{"compound": "MnRuGa₂", "space_group": "#123", "method": "PBEsol", "magnetic moment [μB per atom]": 0.6}
{"compound": "CuAu-ordered Ga2AsSb", "space_group": "P-4m2", "method": "LDA", "arithmetic mean of the Voigt and Reuss shear moduli [GPa]": 38.08, "Young's modulus E in the Hill approximation [GPa]": 95.05, "stiffness matrix element C11 [GPa]": 119.6, "stiffness matrix element C12 [GPa]": 24.50, "stiffness matrix element C13 [GPa]": 44.67, "stiffness matrix element C33 [GPa]": 99.15}
{"compound": "Ca₂ScNbO₆", "space_group": "#123", "method": "r2SCAN+rVV10", "remark": "doubtful", "effective mass of electrons [m_e]": 0.44}
{"compound": "WTiO₄", "space_group": "#31", "system": "at 8 GPa", "method": "LAK", "N(E) within ~0.4 eV of E_F [states/eV per atom]": 0.407}
{"compound": "BaPb₂C₂O₆F₂", "space_group": "#166", "system": "-1.5% biaxial strain in the (10-10) plane", "method": "rev-vdW-DF2", "ε_⊥ (normal to the (10-10) plane) [%]": 1.249}
{"compound": "ScTaO₄", "space_group": "#7", "system": "at 12 GPa", "method": "PBEsol", "remark": "without LO-TO splitting", "highest phonon wavenumber at q = 0 (without LO–TO splitting) [cm⁻¹]": 817}
{"compound": "Hf₂ZrO₆", "space_group": "#164", "system": "at 10 GPa", "method": "PBE", "computed bandgap energy [eV]": 3.6}
{"compound": "MoReTe₄", "space_group": "#187", "system": "at 3 GPa", "method": "HSE06", "computed bandgap energy [eV]": 0.0}
{"compound": "InGaZnO₄", "space_group": "#160", "system": "+1.5% biaxial strain in the (0001) plane, other dimensions held", "method": "RPBE", "remark": "doubtful: it includes the strain energy of another functional's geometry", "total energy per atom referenced to zero strain [meV atom⁻¹]": -3.199}
{"compound": "MnCoPt₆", "space_group": "#25", "method": "PBEsol", "cell volume per atom [Å³/atom]": 14}
{"compound": "LaFeAl₂O₆", "space_group": "#155", "method": "r2SCAN", "remark": "not the ground state", "computed bandgap energy [eV]": 1.0}
{"compound": "anhydrite (CaSO₄)", "system": "+0.8% uniaxial strain along [100]", "measured": "unstrained CaSO4 (Cmcm): volume 12.76 Å³/atom (diffraction)", "method": "PBEsol", "cell volume per atom [Å³/atom]": 13}
{"compound": "cubic NbC", "measured": "bulk modulus 281 GPa (powder, synchrotron X-ray diffraction in a diamond anvil cell to 38 GPa)", "method": "PBEsol", "incompressibility [GPa]": 321}
{"compound": "matlockite (PbFCl)", "space_group": "#129", "system": "at 2 GPa", "method": "PBEsol", "remark": "doubtful", "hole eff. mass (directional harmonic avg.) [m_e]": 0.892}
{"compound": "tetragonal CsAuI₃", "space_group": "#139", "system": "+2.4% biaxial strain in the (100) plane, other dimensions held", "method": "PBE", "average nearest-neighbor distance ⟨d_NN⟩ [Å]": 2.988, "shortest I–neighbor distance in the first coordination shell [Å]": 2.614, "maximum first-shell I–neighbour separation r_max [Å]": 2.697}
{"compound": "ThFe2", "space_group": "Fd-3m", "method": "PBEsol", "N(E) within ~0.2 eV of E_F [states/eV per atom]": 1.333, "spin polarization around the Fermi energy [%]": -52.95, "largest local spin magnetic moment μ_spin [μ_B]": 1.664}
{"compound": "ordered Mg₀.₅Zn₀.₅O", "space_group": "#187", "system": "-1.5% biaxial strain in the (10-10) plane", "method": "r2SCAN+D3(BJ)", "effective mass of electrons [m_e]": 0.28}
{"compound": "Co₂AlO₄", "space_group": "#227", "method": "PBE", "arithmetic mean of the Voigt and Reuss shear moduli [GPa]": 74.98, "Young's modulus E in the Hill approximation [GPa]": 199.3, "stiffness matrix element C11 [GPa]": 278.1, "stiffness matrix element C12 [GPa]": 152.1, "stiffness matrix element C44 [GPa]": 84.19, "largest local spin magnetic moment μ_spin [μ_B]": 2.745}
{"compound": "wurtzite Si₀.₅Ge₀.₅", "system": "+1.2% uniaxial strain along [11-20]", "method": "PET-OMAD-S (machine-learned potential)", "lowest Γ-point phonon frequency excluding acoustic modes (imaginary reported as negative) [cm⁻¹]": 68.49}
{"compound": "K2NiF4-type Ca2SiO4", "space_group": "I4/mmm", "measured": "Ca2SiO4 (P21/c): volume 12.24 Å³/atom (diffraction)", "method": "rigid-ion Morse (force field)", "cell volume per atom [Å³/atom]": 11}
{"compound": "ordered WTaS₁.₅Se₂.₅", "space_group": "#156", "method": "vdW-DF-cx", "N(E) within ~0.4 eV of E_F [states/eV per atom]": 0.346}
{"compound": "ordered LiTa₀.₅Nb₀.₅O₃", "space_group": "#146", "system": "+1.5% shear strain between [11-20] and [0001]", "method": "PBE", "hole eff. mass (directional harmonic avg.) [m_e]": 1.973, "total energy per atom referenced to zero strain [meV atom⁻¹]": 0.490, "τ [GPa]": 0.967}
{"compound": "AuScO₂", "space_group": "#194", "system": "+3% biaxial strain in the (0001) plane, other dimensions held", "method": "GLLB-SC", "computed direct band gap [eV]": 3.966}
{"compound": "TaV2C2Si", "space_group": "P3m1", "method": "PET-OMat-S (machine-learned potential)", "stiffness matrix element C44 [GPa]": 170.8, "Poisson's ratio (Voigt–Reuss–Hill average)": 0.245, "aggregate compressional wave velocity V_P [km/s]": 7.014, "speed of sound (shear waves, polycrystal) [km/s]": 4.074, "elastic-constant Debye temperature T_D [K]": 597.5}